Computed values

When La on a lattice site (La$_{\mathrm{Sr}}$) in strontium (Sr) (space group Fm$\bar{3}$m) (La doping level: 12.5%) is calculated with DFT-PBE, the cell length a is 5.930 Å, the ⟨d⟩ from the doped site to its 12 NNs is 4.193 Å and the lattice volume change on a per-atom basis is -4.193 %.

We ran DFT-PBE on Zn substituting for In in InGaAl2N4 (space group R3m) (1 in 4) and found that its cell length a is 3.215 Å, its lattice constant c is 32.04 Å, its ⟨d⟩ from the doped site to its 4 NNs is 2.019 Å and its lattice volume change on a per-atom basis is -2.119 %.

We ran DFT-PBE on a Se substitutional on P (Se$_{\mathrm{P}}$) in magnesium copper phosphide MgCuP (space group Pnma) (Se doping level: 25%) and found that its cell length a is 6.743 Å, its length of lattice vector b is 3.876 Å, its lattice constant c is 7.311 Å, its ⟨d⟩ from the doped site to its 9 NNs is 2.808 Å and its lattice volume change on a per-atom basis is 6.179 %.

When a Ga substitutional on Al (Ga$_{\mathrm{Al}}$) (next to 3 Al and 8 Cu) in η2-AlCu (Ga doping level: 20%) is calculated with DFT (LDA), the cell length a is 11.86 Å, the length of lattice vector b is 4.015 Å, the lattice constant c is 6.808 Å, the ⟨d⟩ from the doped site to its 11 NNs is 2.641 Å and the lattice volume change on a per-atom basis is 0.011 %.

When Lu substituting for Sc in ScAl3O6 (space group R3) (1 in 4) is calculated with DFT (r2SCAN), the cell length a is 4.936 Å, the lattice constant c is 13.22 Å, the ⟨d⟩ from the doped site to its 6 NNs is 2.205 Å and the lattice volume change on a per-atom basis is 0.891 %.

We ran DFT (LDA) on a N substitutional on Se (N$_{\mathrm{Se}}$) (4-fold site) in cesium silver selenide CsAg$_{4}$Se$_{3}$ (space group P4/mmm) (1/12 substitution) and found that its cell length a is 4.258 Å, its lattice constant c is 10.11 Å, its ⟨d⟩ from the doped site to its 4 NNs is 2.112 Å and its lattice volume change on a per-atom basis is -1.288 %.

We ran DFT-PBE on a Sn substitutional on In (Sn$_{\mathrm{In}}$) in indium manganese iron oxide In$_{2}$MnFeO$_{6}$ (space group P$\bar{6}$m2) (Sn doping level: 12.5%) (remark: not the ground state) and found that its cell length a is 3.385 Å, its lattice constant c is 12.22 Å, its ⟨d⟩ from the doped site to its 6 NNs is 2.130 Å and its lattice volume change on a per-atom basis is 0.137 %.

When the manganese iridium nitride Mn$_{3}$IrN (space group Pm$\bar{3}$m) is calculated with DFT-PBEsol (remark: doubtful), the cell length a is 3.713 Å. As measured, it has a = 3.913 Å.

When an In substitutional on Cd (In$_{\mathrm{Cd}}$) in Li$_{2}$CdGeSe$_{4}$ (space group I$\bar{4}$2m) (1/5 substitution) is calculated with DFT (r2SCAN), the cell length a is 5.828 Å, the lattice constant c is 11.65 Å, the ⟨d⟩ from the doped site to its 4 NNs is 2.645 Å and the lattice volume change on a per-atom basis is 0.871 %.

When a C substitutional on N (C$_{\mathrm{N}}$) (site 1 of 3) in gallium aluminum nitride Ga$_{5}$AlN$_{6}$ (space group P31m) (C doping level: 16.7%) is calculated with DFT-PBEsol, the cell length a is 5.505 Å, the lattice constant c is 5.222 Å, the ⟨d⟩ from the doped site to its 4 NNs is 1.961 Å and the lattice volume change on a per-atom basis is 1.901 %.

We ran DFT-PBE on CdZn2Te3 (space group P3m1) and found that its cell length a is 4.467 Å and its lattice constant c is 11.01 Å.

When 2H-tin disulfide (space group P$\bar{3}$m1) is calculated with PBE+D3(BJ), the cell length a is 3.673 Å, the lattice constant c is 5.793 Å, the ρ is 4.485 g/cm3, the average nearest-neighbor distance is 2.586 Å and the average spacing between neighboring layers is 5.793 Å. Experiment gives it a = 3.65, c = 5.9 Å (1T layered) and a density of 4.5 g/cm³ (288 to 298 K).